1. Mg3SeTe2 (I-4m2): PET-MAD-S 1.6 (machine-learned potential) shear modulus (Hill average) 14.78 GPa, Young's modulus (Hill average) 39.37 GPa, elastic constant C11 62.44 GPa, elastic constant C12 21.15 GPa, elastic constant C13 33.17 GPa, elastic constant C33 51.30 GPa
2. C4H12F4O2Te2Sn2 (P-1): SevenNet-0+D3(BJ) (machine-learned potential) shear modulus (Hill average) 4.86 GPa, Young's modulus (Hill average) 13.00 GPa, Poisson's ratio (Hill average) 0.337
3. Ag5Sn4 (I4/mmm): PET-OMAD-S (machine-learned potential) shear modulus (Hill average) 4.76 GPa, Young's modulus (Hill average) 13.98 GPa, Poisson's ratio (Hill average) 0.468, longitudinal speed of sound in a polycrystal 2.935 km/s, transverse speed of sound in a polycrystal 0.719 km/s, elastic Debye temperature 89.57 K
4. Sn4C2AsSe (P-6m2): PET-MAD-S 1.6 (machine-learned potential) shear modulus (Hill average) 41.22 GPa, Young's modulus (Hill average) 106.6 GPa, elastic constant C11 129.8 GPa, elastic constant C12 56.10 GPa, elastic constant C13 58.31 GPa, elastic constant C33 172.5 GPa
5. Pd6CuAu (P2/m): PET-OMat-S (machine-learned potential) shear modulus (Hill average) 42.28 GPa, Young's modulus (Hill average) 116.2 GPa, Poisson's ratio (Hill average) 0.374, longitudinal speed of sound in a polycrystal 4.151 km/s, transverse speed of sound in a polycrystal 1.860 km/s, elastic Debye temperature 251.8 K
6. BaPd2Zn (Pmmn): GGA-PBEsol shear modulus (Hill average) 20.73 GPa, Young's modulus (Hill average) 54.69 GPa, Poisson's ratio (Hill average) 0.319, longitudinal speed of sound in a polycrystal 3.199 km/s, transverse speed of sound in a polycrystal 1.649 km/s, elastic Debye temperature 194.3 K
7. SnPb2Se3 (P-3m1): LDA shear modulus (Hill average) 35.21 GPa, Young's modulus (Hill average) 88.06 GPa, elastic constant C11 103.6 GPa, elastic constant C12 28.14 GPa, elastic constant C13 44.80 GPa, elastic constant C33 87.09 GPa
8. LaSH (P-6m2): MACE-MPA-0 (machine-learned potential) shear modulus (Hill average) 51.09 GPa, Young's modulus (Hill average) 126.0 GPa, elastic constant C11 153.9 GPa, elastic constant C12 53.48 GPa, elastic constant C13 32.10 GPa, elastic constant C33 165.8 GPa
9. B7AlAs2Sb6 (Pm): PET-MAD-S 1.6 (machine-learned potential) shear modulus (Hill average) 72.88 GPa, Young's modulus (Hill average) 174.8 GPa, Poisson's ratio (Hill average) 0.199, Vickers hardness (empirical estimate) 11.01 GPa, longitudinal speed of sound in a polycrystal 5.872 km/s, transverse speed of sound in a polycrystal 3.598 km/s
10. BaAgBi (P63/mmc): MACE-MPA-0 (machine-learned potential) shear modulus (Hill average) 19.58 GPa, Young's modulus (Hill average) 48.03 GPa, elastic constant C11 68.80 GPa, elastic constant C12 23.88 GPa, elastic constant C13 15.40 GPa, elastic constant C33 34.65 GPa
11. CsLaPb2O6 (P4/mmm): SevenNet-0 (machine-learned potential) shear modulus (Hill average) 54.78 GPa, Young's modulus (Hill average) 139.8 GPa, elastic constant C11 189.5 GPa, elastic constant C12 59.45 GPa, elastic constant C13 58.94 GPa, elastic constant C33 204.4 GPa
12. Y2AsSb (P-6m2): PET-MAD-S 1.6 (machine-learned potential) shear modulus (Hill average) 45.76 GPa, Young's modulus (Hill average) 111.5 GPa, highest zone-centre vibration of the computed cell 216.4 cm⁻¹, energy relative to the P63/mmc order 33.83 meV/atom, Poisson's ratio (Hill average) 0.218, longitudinal speed of sound in a polycrystal 4.753 km/s
13. NbNi4Co (F-43m): PET-OMat-S (machine-learned potential) shear modulus (Hill average) 101.7 GPa, Young's modulus (Hill average) 262.6 GPa, elastic constant C11 327.5 GPa, elastic constant C12 151.1 GPa, elastic constant C44 111.8 GPa, Poisson's ratio (Hill average) 0.291
14. LaGdNi4Ga2 (P-6m2): PET-OMat-S (machine-learned potential) shear modulus (Hill average) 33.58 GPa, Young's modulus (Hill average) 88.39 GPa, elastic constant C11 170.9 GPa, elastic constant C12 77.04 GPa, elastic constant C13 45.93 GPa, elastic constant C33 91.13 GPa
15. AuSn (R-3m): PET-MAD-S 1.6 (machine-learned potential) shear modulus (Hill average) 11.33 GPa, Young's modulus (Hill average) 32.15 GPa, Poisson's ratio (Hill average) 0.419, longitudinal speed of sound in a polycrystal 2.679 km/s, transverse speed of sound in a polycrystal 1.000 km/s, elastic Debye temperature 118.6 K [observed: AuSn (hexagonal, P63/mmc): Poisson's ratio 0.3 (resonance); AuSn (δ, P63/mmc): Young's modulus 87 GPa (bulk specimen, nanoindentation)]
16. Fe4Pt3Mn (Pmmm): PET-OMat-S (machine-learned potential) shear modulus (Hill average) 96.90 GPa, Young's modulus (Hill average) 181.8 GPa, Poisson's ratio (Hill average) -0.062, longitudinal speed of sound in a polycrystal 3.656 km/s, transverse speed of sound in a polycrystal 2.659 km/s, elastic Debye temperature 362.7 K
17. MgZrIrIn (F-43m): SevenNet-0 (machine-learned potential) shear modulus (Hill average) 12.73 GPa, Young's modulus (Hill average) 37.06 GPa, elastic constant C11 140.7 GPa, elastic constant C12 137.1 GPa, elastic constant C44 34.45 GPa, Poisson's ratio (Hill average) 0.455
18. full-Heusler Co2FeGa: PET-OMat-S (machine-learned potential) shear modulus (Hill average) 85.51 GPa, Young's modulus (Hill average) 223.4 GPa, elastic constant C11 252.3 GPa, elastic constant C12 162.5 GPa, elastic constant C44 131.4 GPa, Poisson's ratio (Hill average) 0.306
19. LuZrSbO6 (P312), on the lattice of LaZrSbO6: SevenNet-l3i5 (machine-learned potential) shear modulus (Hill average) 46.74 GPa, Young's modulus (Hill average) 118.7 GPa, elastic constant C11 195.0 GPa, elastic constant C12 80.23 GPa, elastic constant C13 38.04 GPa, elastic constant C33 113.5 GPa
20. CrCo2Ni9 (P4/mmm): MEAM (force field) shear modulus (Hill average) 88.03 GPa, Young's modulus (Hill average) 229.2 GPa, elastic constant C11 263.9 GPa, elastic constant C12 157.6 GPa, elastic constant C13 157.3 GPa, elastic constant C33 261.4 GPa
21. RbLi2BiCl6 (R-3): GGA-PBEsol shear modulus (Hill average) 7.58 GPa, Young's modulus (Hill average) 19.50 GPa, elastic constant C11 31.73 GPa, elastic constant C12 10.67 GPa, elastic constant C13 7.77 GPa
22. TiMo5NiPt (Pmm2): SevenNet-0 (machine-learned potential) shear modulus (Hill average) 66.81 GPa, Young's modulus (Hill average) 183.7 GPa, Poisson's ratio (Hill average) 0.374, longitudinal speed of sound in a polycrystal 5.630 km/s, transverse speed of sound in a polycrystal 2.523 km/s, elastic Debye temperature 340.2 K
23. BaSr4Ca4 (I4/mmm): SevenNet-l3i5 (machine-learned potential) shear modulus (Hill average) 5.53 GPa, Young's modulus (Hill average) 14.61 GPa, elastic constant C11 23.10 GPa, elastic constant C12 5.21 GPa, elastic constant C13 12.20 GPa, elastic constant C33 17.10 GPa
24. SnGe2O6 (P-31m): GGA-PBEsol shear modulus (Hill average) 114.8 GPa, Young's modulus (Hill average) 291.8 GPa, elastic constant C11 386.9 GPa, elastic constant C12 156.9 GPa, elastic constant C13 135.7 GPa